First-principles data

* hexagonal Li2CuAs (space group P63/mmc): PBEsol average volume per atom 14.5 Å³/atom
* Nb3Zn2In (space group P4/mmm): r²SCAN average volume per atom 17.0 Å³/atom
* rhombohedral NaPt2Te3 (space group R-3m): PET-OMAD-S+D3(BJ) (machine-learned potential) (remark: doubtful: it relaxed to a cell whose proportions differ from the given one's by over 8%) average volume per atom 24.6 Å³/atom
* tetragonal Ta7Ir (space group I4/mmm): HSE03 average volume per atom 17.3 Å³/atom
* InBSb2 (space group P-4m2), +2% uniaxial strain along [100]: r2SCAN+D4 average volume per atom 25.8 Å³/atom
* L10 NiPt (space group P4/mmm): PET-OMat-S (machine-learned potential) average volume per atom 13.3 Å³/atom
* CaSn2Te3 (space group P-3m1): PBEsol average volume per atom 31.6 Å³/atom
* 3R delafossite YCuO2, (11-20)-plane biaxial strain: -1%: r2SCAN+SOC average volume per atom 15.1 Å³/atom
* tetragonal SnCd4Se5 (space group I-4): HSE06 average volume per atom 30.7 Å³/atom
* tetragonal K2MgSiTe4 (space group I-4): PET-MAD-S 1.6 (machine-learned potential) average volume per atom 36.9 Å³/atom
* cubic PdNiIn2 (space group Fm-3m): LDA average volume per atom 15.5 Å³/atom
* monoclinic La2CrMoO8 (space group C2): MACE-MPA-0 (machine-learned potential) average volume per atom 13.7 Å³/atom
* tetragonal Cd4SSe2Te (space group P-4m2), pressure: 6 GPa: WC average volume per atom 26.5 Å³/atom
* tetragonal InB3N4 (space group P-4m2): HSE06 average volume per atom 7.7 Å³/atom
* tetragonal Ni2AgGe (space group P4/mmm): N12 (remark: doubtful: it relaxed to a cell whose proportions differ from the given one's by over 8%) average volume per atom 12.8 Å³/atom
* rhombohedral lithium hafnium chloride (Li2HfCl6) (space group R-3), uniaxially strained by -3% along [11-20]: r2SCAN+rVV10 average volume per atom 21.8 Å³/atom
* BaAgAu2Ga (space group I-4m2): HSE06 average volume per atom 24.3 Å³/atom
* hexagonal LuTaAs2 (space group P63/mmc): PBEsol average volume per atom 19.3 Å³/atom
* orthorhombic SnSi7 (space group Pmm2), pressure: 1.5 GPa: PET-OMat-S (machine-learned potential) average volume per atom 21.6 Å³/atom
* rhombohedral LiIn2BiI6 (space group R3): HSE06 average volume per atom 46.8 Å³/atom
* trigonal ZrSn2S5Se (space group P3m1): PET-OMat-S+D3(BJ) (machine-learned potential) average volume per atom 22.9 Å³/atom
* zinc-blende indium(III) nitride: r²SCAN average volume per atom 15.7 Å³/atom; vs experiment: InN (P63mc): volume = 15.39 Å³/atom (diffraction)
* monoclinic VSbO5 (space group C2/c): HISS average volume per atom 14.2 Å³/atom
* ZrMo3N2 (space group Amm2): mBEEF average volume per atom 13.0 Å³/atom
* orthorhombic InAl3P3As (space group Pmm2), pressure: 4.5 GPa: PBEsol average volume per atom 21.1 Å³/atom
* tetragonal NaBa2SbO (space group P4/mmm): MACE-MPA-0 (machine-learned potential) average volume per atom 29.3 Å³/atom
* hexagonal yttrium scandate (YScO3) (space group P63/mmc): SevenNet-l3i5 (machine-learned potential) average volume per atom 13.9 Å³/atom
* trigonal InGaAlN3 (space group P3m1): PET-MAD-S 1.6+D3(BJ) (machine-learned potential) average volume per atom 12.3 Å³/atom
* tetragonal Cu2InGaTe4 (space group I-42m): LDA average volume per atom 27.4 Å³/atom
* trigonal MgZn3Se3Te (space group P3m1), (11-20)-plane biaxial strain: +1%: PET-OMAD-S (machine-learned potential) average volume per atom 25.0 Å³/atom
* rhombohedral Ca2LaTaO6 (space group R-3): r2SCAN-L average volume per atom 14.5 Å³/atom
* tetragonal Ta2CO (space group P4/mmm): r²SCAN average volume per atom 11.0 Å³/atom